First-principles data

formula  symmetry  case  theory  theoretical smallest direct gap [eV]  lab value
zinc-blende SiGe  -  +1% (001) biaxial strain, out-of-plane dimension fixed  DFT-PBE  1.054  -
Cd6Se5Te  Cm  (010) in-plane biaxial strain of +1.5%  DFT-PBE  0.218  -
vanadium trifluoride oxide  Pnc2  -  DFT-HSE06  3.522  -
gallium mononitride  -  [0001] axis strained by +2%, remaining dimensions unchanged  DFT-PBE  1.746  unstrained GaN (P63mc): band gap 3.39 eV (bulk)
Sn2LaKO6  P4/mmm  -  DFT-PBE  1.673  -
CsCl-type rubidium chloride  -  [110] axis strained uniaxially by +3.6%  LDA (VWN)  4.675  unstrained RbCl (rocksalt, Fm-3m): band gap 8.2 eV (80 K, direct, Γ15(3/2)-Γ1 interband threshold, optical absorption)
Sb2Se5  Fdd2  -  DFT-PBEsol  1.213  -
Al2Cs2SO3  R-3m  -  DFT-PBE  3.534  -
AlNbO4  P-4m2  -  optB88-vdW  2.204  -
AlSc5N6  R32  -  TPSS  1.747  -
rutile germanium(IV) oxide  -  -  GW (G₀W₀@LDA)  3.688  band gap 4.68 eV (rutile)
InGa5N6  P3m1  (0001) in-plane biaxial strain of -1%  HSE06@PBE  1.923  -
caesium dihydrogen phosphate  P21/m  [001] axis strained uniaxially by -3%  DFT-HSE06  7.266  -
Al4GaP5  I-4m2  (001) in-plane biaxial strain of -0.5%  AM05  1.593  -
Ge3Sn3N8  Pm  -  PBE0@PBE  2.675  -
α-NaOH  Cmcm  +3% biaxial strain in the (001) plane  SCAN  3.388  -
phenacite-type trigermanium tetranitride  -  P63 starting geometry  DFT-PBEsol  2.132  -
MgCd3S3Se  R3m  -  DFT-PBEsol  1.322  -
GeInSbTe4  -  2D sheet, at the lattice parameters of GeBiSbTe4  DFT-HSE06  1.170  -
chalcopyrite copper aluminium disulphide  I-42d  -  DFT-HSE06  2.820  band gap 3.5 eV (chalcopyrite)
lithium strontium orthosilicate  P3121  -  PBE0@PBE  7.513  -
ZrO2  P42/nmc  -  DFT-PBEsol  4.133  ZrO2 (tetragonal, P42/nmc): smallest direct gap 5.87 eV (film, nanostructure, 5 nm layers in Al2O3 nanolaminate, Al2O3 absorption subtracted, optical transmission and reflection)
Ga2In3P5  I-4m2  -  DFT-PBEsol  0.607  -
GaTlSeTe  Fmmm  -  HSE06@PBE  0.852  -
HfO2  Pca21  -  DFT-PBEsol  4.547  HfO2 (monoclinic, P21/c): smallest direct gap 5.61 eV (powder, 300 K, diffuse reflectance)
Zn4SSeTe2  P3m1  -  HSE06@PBE  1.293  -
Si2CN4  Aea2  (001) in-plane biaxial strain of -2.4%  WC  4.372  -
Sc2AuAgO4  P-6m2  -  DFT-HSE06  2.975  -
CdMgTe2  I-42d  -  HSE06@PBE  2.155  -
GaInAs2  P-4m2  at the lattice parameters of InGaP2  LAK  1.204  Ga0.5In0.5As (alloy, F-43m): band gap 0.72 eV (polycrystal, 300 K, direct, n = 5e16 to 2.5e18 cm-3, photoconductivity)
LaCuOSe  P4/nmm  -  GW (G₀W₀@PBE)  2.487  band gap 2.8 eV (powder, diffuse reflectance absorption edge)
In8Te3Se3S2  P3m1  -  PBE+D3(BJ)  0.174  -